Calculated properties

| Crystal | Space group | System | Functional | Result | experiment |
|---|---|---|---|---|---|
| calcite-type VBO$_3$ | R$\bar{3}$c | spin-polarized, FM | rSCAN | net magnetization 0.4 μB per atom | VBO3 (R-3c): saturation moment per atom 0.362 μB (single crystal, static magnetisation) |
| Bi | Im$\bar{3}$m | - | r²SCAN | N(E) within ~0.4 eV of E$_F$ 0.639 states/eV per atom; total energy with respect to the R$\bar{3}$m structure 232.8 meV per atom | - |